SrCr2P2 (I4/mmm, tetragonal) | DFT (r2SCAN) (remark: without LO-TO splitting) | highest phonon wavenumber at q = 0 (without LO–TO splitting) 349 cm⁻¹
ordered Mg0.5Zn0.5SO4 (P21/c, monoclinic) | DFT (r2SCAN) (remark: has imaginary modes; without LO-TO splitting) | highest phonon wavenumber at q = 0 (without LO–TO splitting) 1240 cm⁻¹
RuZn3 (I4/mmm) | DFT (r2SCAN) (remark: without LO-TO splitting) | highest phonon wavenumber at q = 0 (without LO–TO splitting) 235 cm⁻¹
PdGeS3 (C2/m, monoclinic) | r2SCAN+rVV10 (remark: without LO-TO splitting) | highest phonon wavenumber at q = 0 (without LO–TO splitting) 429 cm⁻¹
Cs2TlAs (Amm2) | r2SCAN+rVV10 (remark: has imaginary modes; without LO-TO splitting) | highest phonon wavenumber at q = 0 (without LO–TO splitting) 158 cm⁻¹
LaAlO3 (Imma, orthorhombic) | DFT (r2SCAN) (remark: without LO-TO splitting) | highest phonon wavenumber at q = 0 (without LO–TO splitting) 768 cm⁻¹
ScV(PO4)2 (C2/m, monoclinic) | r2SCAN+U (remark: without LO-TO splitting) | highest phonon wavenumber at q = 0 (without LO–TO splitting) 1158 cm⁻¹
MgNiF5 (P21/c, monoclinic) | r2SCAN+U (remark: without LO-TO splitting) | highest phonon wavenumber at q = 0 (without LO–TO splitting) 714 cm⁻¹
La3Ta2N6 (I4/mmm, tetragonal) | DFT (r2SCAN) (remark: without LO-TO splitting) | highest phonon wavenumber at q = 0 (without LO–TO splitting) 715 cm⁻¹
MnInCr4S8 (F-43m, cubic) | DFT (r2SCAN) (remark: without LO-TO splitting) | highest phonon wavenumber at q = 0 (without LO–TO splitting) 369 cm⁻¹
rock salt CdS (Fm-3m, cubic) | DFT (r2SCAN) (remark: without LO-TO splitting) | highest phonon wavenumber at q = 0 (without LO–TO splitting) 138 cm⁻¹ [experimental value: CdS (F-43m): highest zone-centre phonon 246 cm⁻¹ (film, 4.1 nm, 100 K, in situ resonant Raman)]
CuAl5Se8 (F-43m) | DFT (r2SCAN) (remark: without LO-TO splitting) | highest phonon wavenumber at q = 0 (without LO–TO splitting) 391 cm⁻¹
HfMo2O8 (P-3m1) | r2SCAN+rVV10 (remark: without LO-TO splitting) | highest phonon wavenumber at q = 0 (without LO–TO splitting) 1026 cm⁻¹
ZrAu3 (Pmmn, orthorhombic) | DFT (r2SCAN) (remark: without LO-TO splitting) | highest phonon wavenumber at q = 0 (without LO–TO splitting) 177 cm⁻¹
tetragonal TiIr | DFT (r2SCAN) (remark: has imaginary modes; without LO-TO splitting) | highest phonon wavenumber at q = 0 (without LO–TO splitting) 199 cm⁻¹
CaMg2S3 (P-3m1) | DFT (r2SCAN) (remark: without LO-TO splitting) | highest phonon wavenumber at q = 0 (without LO–TO splitting) 372 cm⁻¹
BaIrIn4 (Pmma) | DFT (r2SCAN) (remark: without LO-TO splitting) | highest phonon wavenumber at q = 0 (without LO–TO splitting) 231 cm⁻¹
Ga2Cr4O9 (P-3c1) | r2SCAN+U (remark: without LO-TO splitting) | highest phonon wavenumber at q = 0 (without LO–TO splitting) 713 cm⁻¹
KAu(SO4)2 (C2/c, monoclinic) | DFT (r2SCAN) (remark: without LO-TO splitting) | highest phonon wavenumber at q = 0 (without LO–TO splitting) 1332 cm⁻¹
FeCO3 (C2/c, monoclinic) | r2SCAN+U (remark: without LO-TO splitting) | highest phonon wavenumber at q = 0 (without LO–TO splitting) 1409 cm⁻¹
MgCoCr4O8 (I-4m2) | r2SCAN+U (remark: without LO-TO splitting) | highest phonon wavenumber at q = 0 (without LO–TO splitting) 685 cm⁻¹
Ruddlesden-Popper K3Ni2F7 | r2SCAN+U (remark: without LO-TO splitting) | highest phonon wavenumber at q = 0 (without LO–TO splitting) 459 cm⁻¹
β-Cu2As2O7 | DFT (r2SCAN) (remark: has imaginary modes; without LO-TO splitting) | highest phonon wavenumber at q = 0 (without LO–TO splitting) 957 cm⁻¹
Na4BiIn3S8 (R-3m, rhombohedral) | DFT (r2SCAN) (remark: without LO-TO splitting) | highest phonon wavenumber at q = 0 (without LO–TO splitting) 297 cm⁻¹
Pb2UTeO8 (P21/c, monoclinic) | DFT (r2SCAN) (remark: without LO-TO splitting) | highest phonon wavenumber at q = 0 (without LO–TO splitting) 782 cm⁻¹
Cs2Ge2S5 (C2/c) | r2SCAN+rVV10 (remark: without LO-TO splitting) | highest phonon wavenumber at q = 0 (without LO–TO splitting) 472 cm⁻¹
K3BiF7 (Cm, monoclinic) | DFT (r2SCAN) (remark: has imaginary modes; without LO-TO splitting) | highest phonon wavenumber at q = 0 (without LO–TO splitting) 444 cm⁻¹
WMo2Te4S2 (P3m1, trigonal) | r2SCAN+rVV10 (remark: has imaginary modes; without LO-TO splitting) | highest phonon wavenumber at q = 0 (without LO–TO splitting) 406 cm⁻¹
ordered MgGe0.5Si0.5N2 (Pmn21, orthorhombic) | DFT (r2SCAN) (remark: without LO-TO splitting) | highest phonon wavenumber at q = 0 (without LO–TO splitting) 875 cm⁻¹
KAgCO3 (Pcca, orthorhombic) | DFT (r2SCAN) (remark: without LO-TO splitting) | highest phonon wavenumber at q = 0 (without LO–TO splitting) 1554 cm⁻¹
SnSi(PO4)2 (C2/m) | DFT (r2SCAN) (remark: has imaginary modes; without LO-TO splitting) | highest phonon wavenumber at q = 0 (without LO–TO splitting) 1210 cm⁻¹
Ca3MoN3 (Cmcm) | r2SCAN+U (remark: without LO-TO splitting) | highest phonon wavenumber at q = 0 (without LO–TO splitting) 772 cm⁻¹